Calculated properties

crystal & symmetry & case & functional & remark & result & measured \\
\hline
GeSn3S7Te & R3m & - & SevenNet-0 (machine-learned potential) & - & second-order elastic constant C44 15.78 GPa; Poisson's ratio (Voigt–Reuss–Hill average) 0.295; longitudinal sound speed in the polycrystalline material 3.573 km s⁻¹; polycrystalline shear wave velocity 1.927 km s⁻¹; Debye temperature Θ_D from the average sound velocity 220.4 K & - \\
BiTlS2 & R-3m & [11-20] axis strained uniaxially by -2.4% & PET-OMat-S (machine-learned potential) & - & strain energy 2.532 meV/atom; applied uniaxial stress (σ > 0 for tension) -1.211 GPa & - \\
W & Im-3m & - & rVV10 & - & V/N 16.4 Å³ per atom & volume = 15.85 Å³/atom (diffraction) \\
ordered Ge0.2Si0.8C & I-4m2 & - & PET-OMat-S (machine-learned potential) & - & heat of formation -0.13 eV atom⁻¹ & - \\
Bi2HfSrSb4 & P4/mmm & 3 GPa & GGA-PBEsol & - & (V − V_0)/V_0 -4.333 % & - \\
TiSiC2 & R3m & - & r²SCAN & - & frequency of the lowest Γ-point optical mode (negative values denote imaginary frequencies) 180.5 1/cm; one-third of the trace of the high-frequency dielectric tensor 11.58; static refractive index n(0) averaged over directions 3.404 & - \\
ordered Sn0.5Ge0.5O2 & P21/c & -0.5% isotropic strain within the (001) plane & rigid-ion Morse (force field) & - & strain energy 0.790 meV/atom; direction-averaged in-plane stress σ_ip (positive for tension) -2.403 GPa & - \\
YSc2Al3N6 & C2/m & +2% biaxial strain in the (001) plane, other dimensions held & r²SCAN & - & hole effective mass (harmonic mean over directions) 0.476 m_e & - \\
YF3 & Pnma & - & HSE06@PBE & - & computed lowest direct band-gap energy E_dir 10.03 eV & - \\
Ga6WZr & C2/m & - & GGA-PBE & - & lattice constant a 9.643 Å; cell parameter along the b axis 3.866 Å; c-axis lattice parameter 7.682 Å; mass per unit volume 8.753 g/cm^3; avg. NN distance r_NN 2.707 Å; interaxial angle β in the conventional cell 113.3 deg & - \\
Ba2ZrTiO6 & P4/mmm & +3% biaxial strain in the (001) plane & GGA-PBE & doubtful & m_e* 0.72 m_e & - \\
Ti3WO8 & C2/m & - & HSE & - & maximum local spin moment 1.038 μ_B & - \\
CdRbBr3 & P63mc & - & GGA-PBEsol & - & V/N 32.7 Å³ per atom & - \\
CuGaSSe & Cc & -2.4% biaxial strain in the (100) plane & RPBE & - & m_e* 0.09 m_e & - \\
Al8AsPSb6 & Amm2 & shear strain of +5.4% between the [001] and [100] directions & mBJ & - & m_e* 0.26 m_e & - \\
AuCl & P42/ncm & - & PET-MAD-S 1.6+D3(BJ) (machine-learned potential) & - & isotropic shear modulus μ (Hill approximation) 4.16 GPa; Hill-averaged Young's modulus 11.44 GPa; second-order elastic constant C11 21.56 GPa; second-order elastic constant C12 17.28 GPa; second-order elastic constant C13 12.07 GPa; second-order elastic constant C33 16.16 GPa & - \\
Al2YLuO6 & R32 & +1% isotropic strain within the (0001) plane & GGA-PBE & - & hole effective mass (harmonic mean over directions) 0.885 m_e; strain energy 2.844 meV/atom; direction-averaged in-plane stress σ_ip (positive for tension) 4.730 GPa & - \\
SnCo3V3GeSi2 & Pm & - & GGA-PBEsol & - & average V-site bond length (first coordination sphere) 2.642 Å & - \\
ThB6 & Pm-3m & +1.6% isotropic strain within the (001) plane & r²SCAN & without LO-TO splitting & top zone-centre optical mode 1278 1/cm & - \\
ZrCaSc2O6 & R3 & - & SevenNet-l3i5 (machine-learned potential) & - & frequency of the lowest Γ-point optical mode (negative values denote imaginary frequencies) 163.3 1/cm & - \\
Nb5TaN6 & P-6m2 & - & GGA-PBE & - & electronic density of states near the Fermi level (within about 0.4 eV) 0.207 states/eV per atom & - \\
Mg2HfGeO6 & R3 & - & GGA-PBE & doubtful & hole effective mass (harmonic mean over directions) 1.698 m_e & - \\
NbTaK2O6 & R3m & - & GGA-PBE & - & V/N 13.2 Å³ per atom & - \\
ordered Ge0.125Si0.875C & P3m1 & [0001] axis strained uniaxially by -1.5% & GGA-PBE & - & V/N 10.6 Å³ per atom & - \\
ZrNbSr2O6 & P4/mmm & - & LAK & - & electronic density of states near the Fermi level (within about 0.2 eV) 0.243 states/eV per atom & - \\
AlBP2 & P3m1 & - & r2SCAN+D3(BJ) & - & computed VBM–CBM gap 0.71 eV & - \\
ScBi2FeO6 & R3 & - & GGA-PBEsol & doubtful & m_e* 3.40 m_e & - \\
V4Mn2Si5 & Ibam & - & GGA-PBE & - & lattice constant a 7.323 Å; cell parameter along the b axis 16.42 Å; c-axis lattice parameter 4.808 Å & - \\
ScBiSb2Te6 & - & sheet & LDA & doubtful & electron affinity χ 4.26 eV & - \\
Hg5CoO6 & P3m1 & - & CHGNet 0.3.0 (machine-learned potential) & doubtful: it relaxed to a cell whose proportions differ from the given one's by over 8% & isotropic shear modulus μ (Hill approximation) 12.74 GPa; Hill-averaged Young's modulus 36.65 GPa; second-order elastic constant C11 109.1 GPa; second-order elastic constant C12 91.72 GPa; second-order elastic constant C13 87.83 GPa; second-order elastic constant C33 133.8 GPa & - \\
Al4Cd15Fe & R3 & - & GGA-PBE & - & magnetic moment 0.07 μB/atom & - \\
SnZrBa2O6 & Fm-3m & - & GGA-PBE & - & mass per unit volume 6.506 g/cm^3; avg. NN distance r_NN 2.272 Å; lattice constant a 8.400 Å; average distance from the Sn site to its 6 nearest neighbors 2.096 Å & - \\